Computed values

dialuminum triselenide (P-3m1) by PBE+D3(BJ) -> calculated minimum vertical band gap 1.127 eV [lab value: Al2Se3 (defect wurtzite, P63mc): band gap = 3.1 eV (300 K)]
IPZn2 (P3m1) by HSE06@PBE -> calculated minimum vertical band gap 1.774 eV
Au2PbS3 (Cc), uniaxially strained by +1% along [010] by r2SCAN -> calculated minimum vertical band gap 0.430 eV
Al2GaN3 (P6_3mc) by GW (G0W0 from PBEsol) -> calculated minimum vertical band gap 4.669 eV [lab value: Al2GaN3 (alloy, P63mc): band gap = 4.87 eV (film, optical transmittance and reflectance)]
F6PtZn (R-3) by HSE06@PBE -> calculated minimum vertical band gap 4.336 eV
AlN4Sc2Y (I-4m2) by LDA -> calculated minimum vertical band gap 0.360 eV
ScZnInO4 (R3m), +3% biaxial strain in the (0001) plane, other dimensions held by r2SCAN+rVV10 -> calculated minimum vertical band gap 2.059 eV
CO2Sn2 (I-4m2), under an applied pressure of 6 GPa by PBE -> calculated minimum vertical band gap 0.185 eV
K4AlTaCl12 (R-3m) by HSE06@PBE -> calculated minimum vertical band gap 2.853 eV
HfSn3S7Se (P3m1), at 3 GPa by HSE06@PBE -> calculated minimum vertical band gap 1.896 eV
NbO5Ta (Pmm2), (100) plane strained biaxially by +2% by PBE -> calculated minimum vertical band gap 2.529 eV
Ba2TiPbO6 (Amm2), -3% uniaxial strain along [100] by HSE06 -> calculated minimum vertical band gap 2.994 eV
ordered GaTe0.5Se0.5, freestanding sheet by HSE06 -> calculated minimum vertical band gap 1.985 eV
S6Ti2Zr, freestanding sheet by PBEsol -> calculated minimum vertical band gap 0.314 eV
Ruddlesden-Popper barium orthoplumbate, under an applied pressure of 15 GPa by PBE -> calculated minimum vertical band gap 2.203 eV
Al6N5P (P-6m2) by HSE06@PBE -> calculated minimum vertical band gap 2.272 eV
titanium(IV) oxide (Fm-3m), in the ZrO2 lattice by HSE06 -> calculated minimum vertical band gap 2.897 eV [lab value: unstrained TiO2 (anatase, I41/amd): smallest direct gap = 3.5 eV]
beta-trisilicon tetranitride by PBE0 -> calculated minimum vertical band gap 6.653 eV [lab value: Si3N4 (γ, spinel, Fd-3m): band gap = 5.05 eV (direct)]
NiSiTi (F-43m), uniaxial ε_[111] = +1.6%, ε⊥ = 0 by HSEsol -> calculated minimum vertical band gap 1.674 eV
ordered ZrS0.5Se1.5 (P3m1) by rev-vdW-DF2 -> calculated minimum vertical band gap 0.851 eV
Al2GaInN4 (P3m1) by HSE06@PBE -> calculated minimum vertical band gap 2.414 eV
In3Al5As8 (P3m1) by PBEsol -> calculated minimum vertical band gap 0.559 eV
zirconium(IV) oxide (Pca2_1), (001) plane strained biaxially by +1% by PBEsol -> calculated minimum vertical band gap 3.993 eV [lab value: unstrained ZrO2 (monoclinic, P21/c): smallest direct gap = 5.3 eV (electron energy loss spectroscopy)]
Al2PAs (P3m1) by GW (G0W0 from PBE) -> calculated minimum vertical band gap 2.570 eV
Ge3Si3N8 (R3), -2.4% biaxial strain in the (0001) plane by HSE06@PBE -> calculated minimum vertical band gap 4.744 eV
Br3I3Rb2S (R3m), +3% shear deformation between [0001] and [1-100] by PBE0@PBE -> calculated minimum vertical band gap 2.436 eV
NaCl-type barium monosulfide, under an applied pressure of 3 GPa by HSE06 -> calculated minimum vertical band gap 3.207 eV [lab value: BaS (NaCl type, Fm-3m) at ambient pressure: smallest direct gap = 3.94 eV (single crystal, 2 K, direct gap at X point)]
CuPt-ordered In0.5Ga0.5P (R3m) by HSE06 -> calculated minimum vertical band gap 1.342 eV [lab value: band gap = 1.8 eV (CuPt-ordered, 298 K, approximate, spontaneously ordered sample)]
BaSrHf2O6 (P4/mmm), +1% uniaxial strain along [001] by PBE -> calculated minimum vertical band gap 3.872 eV
bulk Janus 3R-MoSSe, (0001) plane strained biaxially by -2% by GLLB-SC -> calculated minimum vertical band gap 2.115 eV
CaSrO4 (I422), on the lattice of BaSrO4 by GW (G0W0 from PBE) -> calculated minimum vertical band gap 4.874 eV
ordered ZnSe0.5Te0.5 (P-4m2), (100) in-plane biaxial strain of +1%, no out-of-plane cell relaxation by PBE0 -> calculated minimum vertical band gap 2.541 eV [lab value: unstrained ZnSe0.5Te0.5 (alloy, F-43m): band gap = 2.3 eV]